ZrSe3 (P21/m), Co_Se (site 2 of 3), 1/24 substitution
functional: r²SCAN
remark: doubtful: it includes the strain energy of another functional's geometry
substitution energy: 1.12 eV

Ca2MgAu4Ga3 (P-4m2), Li_Au (site 1 of 3), 1/16 substitution
functional: r²SCAN
density of states within about 0.4 eV of the Fermi level: 0.447 states/eV per atom

TaNi4Cu (F-43m), Al_Ni, 1/16 substitution
functional: r2SCAN+rVV10
density of states within about 0.4 eV of the Fermi level: 0.671 states/eV per atom

Chevrel-phase Mo3S4, Br_S (3-fold site), 1/16 substitution
functional: r²SCAN
calculated widest gap near the Fermi level: 0.610 eV
calculated gap between filled and empty levels: 0.000 eV
experimental value: undoped Mo3S4 (Mo6PbS8 type, R-3): band gap 0 eV (a metal, no gap)

Au2Sn3 (P63/mmc)
functional: HSE
calculated band gap: 0.00 eV

CuGa4Al (I4/mcm)
functional: r²SCAN
lattice constant a: 6.234 Å
lattice constant c: 10.13 Å

Ta2MoN3 (Pmc21)
functional: r2SCAN+SOC
remark: doubtful: it includes the strain energy of another functional's geometry
formation energy: -0.94 eV per atom

LiAg3Cl4 (I-42m), (100) surface, 5.8 Å film
functional: HISS+SOC
electron affinity: 3.93 eV

MgZnSi2P4 (I-4), Sn substituting for P, 1 in 16
functional: HSE
substitution energy: 2.52 eV

Ag2Zn4AlGaSe8 (Amm2)
functional: r²SCAN
hole mass (harmonic mean over directions): 0.351 m_e
energy of mixing from AgZn2AlSe4 and AgZn2GaSe4 in the I-42m structure: 0.074 meV/atom

CdZn4SeTe4 (R3m), (11-20) surface, 8.6 Å slab
functional: DFT-LDA
electron affinity: 3.73 eV

ScRhPtSn (I-4m2)
functional: HSE
remark: doubtful: it includes the strain energy of another functional's geometry
formation energy: -1.10 eV per atom

Co3AgCu3 (R3m)
functional: r²SCAN
formation energy: 0.13 eV per atom

alpha-NbPd3, Ca_Nb, 1/9 substitution
functional: SOGGA11
density of states within about 0.4 eV of the Fermi level: 0.502 states/eV per atom

ScNbP (Pnma), (010) surface, 5.3 Å slab
functional: r²SCAN
work function: 3.54 eV

ordered PbS0.5Se0.5 (I41/amd), (110) surface, 8.5 Å slab
functional: HSE
calculated smallest direct gap: 1.933 eV
experimental value: bulk PbS0.5Se0.5 (alloy, Fm-3m): band gap 0.33 eV (300 K)